Calculated properties

r²SCAN+SOC gives ordered Cu$_4$Sn$_{0.5}$Ge$_{0.5}$ (P422, tetragonal) (under uniaxial strain of +0.5% in the [110] direction) an atomic volume of 14.1 Å³/atom.
MACE-MPA-0 (machine-learned potential) predicts that TlSe-type In$_{0.5}$Ga$_{0.5}$Te (under uniaxial strain of +3% in the [100] direction) has an atomic volume of 31.8 Å³/atom.
Experiment gives InP (F-43m) a volume of 25.41 Å³/atom (diffraction). Vashishta (force field) gives zinc blende indium(III) phosphide (F$\bar{4}$3m, cubic) an atomic volume of 25.3 Å³/atom.
PET-OMat-S (machine-learned potential) gives Ga$_2$In$_2$B$_4$AsP$_7$ (P1, triclinic) (P1 configuration, 25% heteroatomic pairs) a ΔE relative to the P1 ordered structure (32% unlike pairs) of 20.88 meV atom⁻¹.
HSEsol predicts that V$_3$B$_4$ (Immm, orthorhombic) (under uniaxial strain of +3% in the [001] direction) has a calculated E$_{gap}$ of 0.00 eV.
In the lab, Cu3N (Pm-3m) shows a smallest direct gap of 1.79 eV (direct Tauc gap, N-rich film sputtered in pure N2 at 3.5 Pa, surface oxidised, transmission). HSE predicts that Cu3N (Pm-3m) (+5.4% shear strain between [001] and [110]) has a calculated minimum direct band gap of 1.398 eV, an energy difference ΔE with respect to the unstrained lattice of 2.876 meV atom⁻¹ and a shearing stress of 1.232 GPa.
r²SCAN predicts that AlAgGeS$_4$ (I$\bar{4}$, tetragonal) (under uniaxial strain of -2% in the [001] direction) has an E$_{onset}$ (α = 10 μm⁻¹) of 3.307 eV, a R(589 nm) of 19.14 %, a refractive index at 589 nm of 2.555, an Im(ñ) at 589 nm of 0.000, a refractive index at 193 nm of 2.247 and an Im(ñ) at 193 nm of 1.515.
MACE-MPA-0 (machine-learned potential) predicts that hexagonal europium trichloride (remark: doubtful: it relaxed to a cell whose proportions differ from the given one's by over 8%) has an atomic volume of 28.7 Å³/atom.
PET-OMat-S (machine-learned potential) predicts that Y2Ni2Ga3 (C2/m) (+4.5% shear strain between [010] and [001]) has an energy difference ΔE with respect to the unstrained lattice of 7.846 meV atom⁻¹ and a shearing stress of 3.123 GPa.
r²SCAN predicts that WNbC$_2$ (Pmm2, orthorhombic) (uniaxially strained by +3% along [100], zero transverse strain) has an average nearest-neighbour interatomic distance of 2.242 Å, a minimum first-shell distance around W of 2.224 Å and a longest W–X distance (X = first-shell neighbor) of 2.259 Å.
r²SCAN gives indium(III) nitride (InN) (P4$_2$/mnm, tetragonal) ((001) biaxial strain, ε = -0.5%) an energy difference ΔE with respect to the unstrained lattice of 0.533 meV atom⁻¹ and an average in-plane stress (tensile positive) of -0.860 GPa.
GGA-PBEsol gives Y2CuZn4Ga3 (P-4m2) (-2% biaxial strain in the (100) plane) a calculated E$_{gap}$ of 0.00 eV.
r²SCAN+D3(BJ) gives Mo$_3$NbSe$_6$Te$_2$ (Cm, monoclinic) an atomic volume of 22.1 Å³/atom.
SOGGA11 predicts that V$_7$Ge (I4/mmm, tetragonal) has a calculated E$_{gap}$ of 0.00 eV.
RPA@PBEsol predicts that CuCo (Pm$\bar{3}$m, cubic) (under an applied pressure of 10 GPa) (remark: doubtful: it includes the strain energy of another functional's geometry) has a relative enthalpy ΔH vs. the P$\bar{3}$m1 polymorph of 236.0 meV atom⁻¹.
HSE predicts that Pd7Ge (Fm-3m) has an electronic density of states near the Fermi level (within about 0.2 eV) of 0.629 states/eV per atom.
HSE03 predicts that ordered Hf$_{0.5}$Ti$_{0.5}$Zr$_2$Si$_2$ (P4/m, tetragonal) has an electronic density of states near the Fermi level (within about 0.2 eV) of 0.692 states/eV per atom.
GGA-PBEsol gives ZrIn$_4$Te$_4$ (P$\bar{1}$, triclinic) a longest In–X distance (X = first-shell neighbor) of 3.843 Å.
HSE predicts that C$_7$H$_{10}$Se$_5$ (P1, triclinic) has a calculated minimum direct band gap of 2.460 eV and a hole effective mass (harmonic mean over directions) of 1.857 m_e.
PET-OMat-S (machine-learned potential) gives Pd$_5$Si$_3$ (Cmmm, orthorhombic) an atomic volume of 14.5 Å³/atom.
HSE06+D3(BJ) predicts that SnCuO$_2$ (C2/m, monoclinic) (-4.5% (010) biaxial strain, out-of-plane dimension fixed) has a calculated E$_{gap}$ of 1.75 eV.
rev-vdW-DF2 predicts that InGeTe3 (P-31m) (+0.5% biaxial strain in the (0001) plane) has an atomic volume of 32.1 Å³/atom.
Experimentally, SnO2 (P42/mnm) has a formation enthalpy of -581 kJ/mol (tetragonal, 293 K). GGA-PBEsol predicts that rutile SnO2 (P42/mnm) has a ΔH$_f$ of -1.77 eV atom⁻¹.
GGA-PBEsol gives Pb$_2$Si$_6$C$_7$Ge (R3m, rhombohedral) an electronic density of states near the Fermi level (within about 0.4 eV) of 0.113 states/eV per atom.
HSE predicts that CuScS$_2$O$_8$ (C2/m, monoclinic) has an E$_{onset}$ (α = 10 μm⁻¹) of 7.223 eV, a R(589 nm) of 5.654 %, a refractive index at 589 nm of 1.624, an Im(ñ) at 589 nm of 0.000, a refractive index at 193 nm of 1.793 and an Im(ñ) at 193 nm of 0.103.
rSCAN predicts that KCu2PSe4 (I222) has an electron effective mass of 0.66 m_e.
LAK gives NbGeO$_4$ (Cmmm, orthorhombic) an electronic density of states near the Fermi level (within about 0.2 eV) of 0.220 states/eV per atom.
GGA-PBEsol predicts that NiAs-type CrS (P63/mmc) (on the lattice of NbS) has an average nearest-neighbour interatomic distance of 2.499 Å and a mean Cr-site bond distance (CN = 6) of 2.499 Å.
PET-OMAD-S+D3(BJ) (machine-learned potential) gives CBrN (P4/nmm, tetragonal) (under an applied pressure of 0.5 GPa) an atomic volume of 20.1 Å³/atom.
r²SCAN gives Zr4AlCdC2 (P-6m2) a ΔH$_f$ of -0.72 eV atom⁻¹.
MS1 gives ScSiO (R-3m) (on the lattice of YSiO) a hole effective mass (harmonic mean over directions) of 0.781 m_e and a median optical transition energy of 3.507 eV.
r²SCAN gives Pb$_6$SSe$_4$Te (P3m1, trigonal) ((0001) biaxial strain, ε = -2.4%) an atomic volume of 29.1 Å³/atom.